Calculated properties

As measured, Ni3Si (Pm-3m) has a formation enthalpy of -149 kJ/mol, or -0.386 eV/atom (298 K). Within HSE06, β1-trinickel silicide (remark: doubtful: it includes the strain energy of another functional's geometry) is found to have a formation energy of -0.40 eV per atom.
Ti$_{2}$Si (I4/mcm) was studied in r²SCAN, where its volume equals 15.4 Å³ per atom.
Within HISS, SrCuAgGeS$_{3}$Se (P1) (at 8 GPa) (remark: doubtful: this method may have relaxed the cell to another structure than the given one) is found to have a theoretical band gap of 2.10 eV.
Within r²SCAN, Cd2HfO4 (C2/m) is found to have a mean electron effective mass of 0.30 electron masses.
NiPt$_{5}$Cu$_{4}$Ga$_{2}$ (C2/m) (at 12 GPa) was studied in GGA-PBEsol, where its density of states within about 0.4 eV of the Fermi level equals 0.417 states/eV per atom.
WNi$_{4}$Cu (F-43m) was studied in GGA-PBEsol, where its bulk modulus equals 252 GPa.
Ag$_{2}$In$_{2}$Se$_{3}$S (Pm) was studied in PET-OMat-S (machine-learned potential) (remark: without LO-TO splitting), where its highest zone-center phonon frequency equals 316 cm⁻¹.
Within GGA-PBEsol, LuMoO$_{4}$Br (P-1) (uniaxial [001] strain of +1.6%) is found to have a lowest optical phonon at the zone centre (negative if imaginary) of 49.57 cm⁻¹.
CoCuAl (I4mm) (uniaxial [110] strain of -2.4%) was studied in r²SCAN, where its theoretical band gap equals 0.00 eV.
Within LDA, BaMgTe2 (R3m) is found to have a theoretical smallest direct gap of 1.430 eV.
Ga$_{5}$P$_{3}$Sb$_{2}$ (R3m) was studied in GGA-PBEsol, where its bulk modulus equals 66 GPa.
Ba$_{2}$Pt$_{3}$Ga (Pmm2) was studied in optB88-vdW, where its density of states within about 0.2 eV of the Fermi level equals 0.523 states/eV per atom.
NaFeI$_{4}$ (I-4) was studied in PBEsol+U, where its net magnetic moment equals 0.00 μB per atom.
NaBrF2 (P63/mmc) (-1.5% uniaxial strain along [0001]) was studied in rSCAN, where its energy relative to the unstrained cell equals 0.881 meV/atom and its uniaxial stress, positive in tension equals -0.820 GPa.
Within HSE06, TaIr2Cu (I4/mmm) (remark: doubtful: it includes the strain energy of another functional's geometry) is found to have a formation energy of -0.56 eV per atom.
Within optB88-vdW, PdNiSi2 (Pmm2) is found to have a theoretical band gap of 0.00 eV.
GaAl$_{3}$P$_{2}$As$_{2}$ (Amm2) (at 4 GPa) was studied in r²SCAN, where its volume equals 20.7 Å³ per atom.
Within r²SCAN, CuNi$_{2}$Co (P4/mmm) is found to have a density of states within about 0.4 eV of the Fermi level of 0.808 states/eV per atom, a spin polarisation near the Fermi level of -66.70 %, a highest zone-centre vibration of the computed cell of 296.6 cm⁻¹ and a largest spin moment on one atom of 2.088 μB.
Within HSE06, Ca$_{2}$PdIn (P4/mmm) (remark: doubtful: the k-mesh, or the interpolation on it, may be too coarse; without LO-TO splitting) is found to have a highest zone-center phonon frequency of 195 cm⁻¹.
rock-salt ZrN (Fm-3m) (+3% uniaxial strain along [111]) was studied in TPSS, where its density of states within about 0.2 eV of the Fermi level equals 0.333 states/eV per atom and its mean Fermi velocity equals 9.815 10⁵ m/s.
Sc$_{2}$SnSe (R-3m) was studied in MACE-MPA-0 (machine-learned potential), where its formation energy equals -1.09 eV per atom.
Within GGA-PBEsol, Al2GaInN4 (R-3m, rhombohedral) (at a pressure of 10 GPa) is found to have a volume of 9.3 Å³ per atom.
Within r²SCAN, RbKCl$_{2}$ (Fm-3m) is found to have a lowest optical phonon at the zone centre (negative if imaginary) of 95.78 cm⁻¹.
RuAl$_{2}$ (I4/mmm) (-2.25% uniaxial deformation along [110], cell otherwise fixed) was studied in HSEsol, where its energy relative to the unstrained cell equals 9.055 meV/atom and its uniaxial stress, positive in tension equals -9.615 GPa.
When InN (P63mc) is measured, the volume is 15.39 Å³/atom (diffraction). wurtzite indium nitride was studied in LDA, where its volume equals 15.1 Å³ per atom.
In$_{2}$Ga$_{2}$As$_{3}$Sb (P3m1) was studied in r2SCAN+D3(BJ)+SOC, where its volume equals 26.8 Å³ per atom.
In the lab, NiGe (Pnma) shows a volume of 13.40 Å³/atom (diffraction). nickel germanide (NiGe) (P6$_{3}$/mmc) was studied in HSE06, where its volume equals 13.7 Å³ per atom.
Within r²SCAN, Nb$_{7}$MoC$_{4}$ (P3m1) is found to have a formation energy of -0.56 eV per atom.
CaLaZnSbO$_{6}$ (Cm) was studied in GGA-PBEsol, where its formation energy equals -2.36 eV per atom.
In$_{2}$Al$_{2}$N$_{3}$As (Cm) was studied in r²SCAN, where its theoretical band gap equals 0.00 eV.
Within r2SCAN+D3(BJ), TiSSe (Pmn2$_{1}$) (using the SnSSe cell parameters) is found to have a theoretical band gap of 0.53 eV.
ZrGe (Cmcm) was studied in PET-OMAD-S (machine-learned potential), where its volume equals 18.3 Å³ per atom.